| crystal | space group | case | method | remark | result | expt. |
|---|---|---|---|---|---|---|
| LaNi2Al3 | Cmcm | - | r²SCAN | - | V/N 17 Å3/atom | volume 17.06 Å³/atom (diffraction) |
| BeCoRhO4 | P4_122 | (1 0 2) surface, non-spin-polarized | r²SCAN | may be polar | γ_surf 2.0 J/m^2 | - |
| RbK3Li12Nb16O32 | P-3m1 | - | r²SCAN | - | elastic shear modulus 105 GPa; E 259 GPa | - |
| MgBe7Ge8N16 | P1 | - | r2SCANh | - | D_calc 4.91 g/cm³; energy above the convex hull of competing phases 26 meV/atom | - |
| Lu15ScTi7GeO40 | P1 | - | r2SCANh | - | computed energy gap 4.2 eV | - |
| AgPt2Se4 | P2/m | (0 1 0) surface | r²SCAN | - | γ_surf 0.6 J/m^2 | - |
| BiAuTe3Cl | P-3m1 | - | r2SCAN+D4 | - | formation enthalpy -0.3 eV atom⁻¹ | - |
| GaAl4Cr2V5O18 | P-1 | (0 0 1) surface | r²SCAN | on (001), next to Ga and O | EFS(H2 dissociation, adjacent fragments, r²SCAN) -0.57 eV | - |
| HfMnBi | P4/nmm | non-spin-polarized | r²SCAN | - | V/N 20 Å3/atom | - |
| ordered Ge0.5Si0.5Te0.5Se1.5 | P1 | - | r²SCAN | - | V/N 30 Å3/atom | - |
| SrCa3SiTe2 | C2 | - | r2SCAN+rVV10 | - | formation enthalpy -1.3 eV atom⁻¹ | - |
| BaLaBiBeS5 | P2_12_12_1 | (0 1 1) surface | r2SCAN+rVV10 | - | VBM depth below vacuum 4.7 eV | - |
| AlB2-type TaB2 | - | - | r²SCAN | - | elastic shear modulus 205 GPa; E 507 GPa | shear modulus 228 GPa (powder), Young's modulus 550 GPa |
| hollandite IrO2 | - | - | r²SCAN | - | maximum magnetic moment on an individual atom 0.27 μ_B; magnetisation μ0M 0.00 T; lowest energy among non-FM spin configurations, referenced to FM -6 meV per magnetic atom | - |
| GaMoO3 | R-3 | - | r2SCAN+U | - | magnetic moment 0.0 μB/atom | - |
| TaMo5HTe8 | P-1 | (1 0 1) surface | r²SCAN | - | work function Φ 5.1 eV | - |